Calculated properties

We ran PBEsol on LiPt8 (I4/mmm) and found that its B0 is 254 GPa.

We ran PET-OMat-S (machine-learned potential) on MnCo3Fe4 (Pmmm) and found that its B0 is 86 GPa.

We ran MACE-MPA-0 (machine-learned potential) on CoPt5Zn4 (P4/mmm) and found that its B0 is 188 GPa.

When FeCoAl2 (I41/amd) is calculated with PBEsol, the B0 is 193 GPa.

We ran PBEsol on Ag3BrI2 (Imm2) and found that its B0 is 35 GPa.

When Ta3Sb4 (I4/mmm) is calculated with PET-OMAD-S (machine-learned potential), the B0 is 115 GPa.

When C12H8N2Se4 (P-1) is calculated with r2SCAN+D3(BJ), the B0 is 16 GPa.

We ran r2SCAN on K2NiCl5 (I4mm) (on the lattice of Rb2NiCl5) and found that its B0 is 10 GPa.

When ZrN (Fm-3m) is measured, the bulk modulus is 216 GPa (single crystal, from measured single-crystal elastic constants). When B1 ZrN is calculated with CHGNet 0.3.0 (machine-learned potential), the B0 is 220 GPa.

When rocksalt BiU is calculated with r2SCAN (remark: doubtful), the B0 is 52 GPa.

We ran PET-OMat-S (machine-learned potential) on AgMn4C2As (P-6m2) and found that its B0 is 160 GPa.

We ran MACE-MPA-0 (machine-learned potential) on Al5NiCoTa (Pmm2) and found that its B0 is 147 GPa.

When Ag5Hg4 (I4/mmm) is calculated with SevenNet-0 (machine-learned potential), the B0 is 62 GPa.

We ran PBEsol on InAlS2 (R-3m) and found that its B0 is 63 GPa.

We ran MACE-MPA-0 (machine-learned potential) on SnInCuSe4 (Imma) and found that its B0 is 53 GPa.

We ran MACE-MPA-0 (machine-learned potential) on Pb2Co2Ir2ZrHf (P-4m2) and found that its B0 is 174 GPa.

We ran PBEsol on Ag4AlGa (Pmc21) and found that its B0 is 108 GPa.

When NiPt2Nb (I4/mmm) is calculated with HSE06, the B0 is 270 GPa.

We ran MACE-MPA-0 (machine-learned potential) on TiCuCdSe4 (I-4) (remark: doubtful: it relaxed to a cell whose proportions differ from the given one's by over 8%) and found that its B0 is 17 GPa.

We ran r2SCAN on Pd3Se2 (R32) and found that its B0 is 98 GPa.

When Zn2Rh4TiGe (P4/mmm) is calculated with HSE06, the B0 is 216 GPa.

When Cu2Ni3Co (P-3m1) is calculated with PBEsol, the B0 is 207 GPa.

We ran PBEsol on GaInLa4N2 (P-6m2) and found that its B0 is 62 GPa.

We ran HSE06 on Co2Cu2In3Sb3 (P3m1) and found that its B0 is 84 GPa.

When KHCl2 (R-3m) (on the lattice of KHBr2) is calculated with AM05, the B0 is 3 GPa.

When Al5Cu3NiRu (P4mm) is calculated with MACE-MPA-0 (machine-learned potential), the B0 is 146 GPa.

When BaLiSeF (P4/nmm) is calculated with PET-MAD-S 1.6 (machine-learned potential), the B0 is 42 GPa.

When Mn4MgS3Se2 (R3m) is calculated with MACE-MPA-0 (machine-learned potential) (remark: not the ground state), the B0 is 41 GPa.

We ran SevenNet-l3i5+D3(BJ) (machine-learned potential) on Zr2LaKO6 (C2/m) and found that its B0 is 70 GPa.

We ran PET-MAD-S 1.6 (machine-learned potential) on CuAu2Sb (P4/mmm) and found that its B0 is 108 GPa.

When HgKSe (C2/m) is calculated with MACE-MPA-0 (machine-learned potential), the B0 is 23 GPa.

When MoTa (Fd-3m) is calculated with r2SCAN, the B0 is 237 GPa.